DFT results

At the MS2 level, carlinite (thallous sulfide) shows a mean atomic volume of 28.8 Å3/atom. Experiment gives Tl2S (R3) a volume of 28.71 Å³/atom (diffraction).
At the HSEsol level, rock-salt LaSe (space group Fm-3m) shows a mean atomic volume of 27.3 Å3/atom. As measured, it has a volume of 27.60 Å³/atom (diffraction).
According to MS2, antifluorite disodium oxide has a mean atomic volume of 13.8 Å3/atom. Experimentally, it has a volume of 14.25 Å³/atom (diffraction).
According to DFT-PBEsol, Ba2InSmTe5 (space group Cmc21) has a mean atomic volume of 35.3 Å3/atom. As measured, it has a volume of 35.76 Å³/atom (153 K, diffraction).